First-principles data

Q: What does PBEsol give for MgNb₂O₆ (space group P4₂/mnm) (-0.5% equibiaxial strain in (001))?
A: The calculated bandgap is 2.24 eV.
Experiment gives unstrained MgNb2O6 (Pbcn) an optical gap of 4.2 eV (single crystal, 15 K, optical absorption edge).

Task: estimate the HSE06 result for ZrO₂ (space group P4₂/nmc).
Answer: calculated bandgap 5.73 eV
Measurements on ZrO2 (P42/nmc) find a band gap of 5.8 eV (tetragonal).

Task: estimate the RPBE result for a two-dimensional (2D) nanosheet of YOCl (constrained to the BiOCl lattice).
Answer: calculated bandgap 5.15 eV

Q: What does GW (G0W0 from PBE) give for half-Heusler YNiBi (space group F4̄3m)?
A: The calculated bandgap is 0.71 eV.

Task: estimate the PBEsol result for Na₆ZnGe₂ (space group C2/m) (constrained to the Na₆ZnSn₂ lattice).
Answer: calculated bandgap 0.00 eV

Task: estimate the HSE06@PBE result for W₃MoTe₈ (space group P6̄m2) (under uniaxial strain of +1.2% in the [112̄0] direction).
Answer: calculated bandgap 1.11 eV

Task: estimate the HSE06 result for a two-dimensional (2D) nanosheet of Bi₄O₃Te₃.
Answer: calculated bandgap 1.02 eV

Q: What does PBE give for Sr2TiNbO6 (space group P4/mmm) (+2.25% biaxial strain in the (001) plane, other dimensions held)?
A: The calculated bandgap is 0.00 eV.

Task: estimate the HSE06@PBE result for ZnSiN₂ (space group R3̄m).
Answer: calculated bandgap 3.61 eV

Task: estimate the PBEsol result for HfSnO₄ (space group Pmma) (-1.5% equibiaxial strain in (100)).
Answer: calculated bandgap 3.03 eV

Q: What does PBEsol give for In₃V₂As₃ (space group R32)?
A: The calculated bandgap is 0.00 eV.

Task: estimate the HSE06@PBE result for a two-dimensional (2D) nanosheet of BiNbS₂Se₂ (in-plane εxx = εyy = +4.5%).
Answer: calculated bandgap 1.53 eV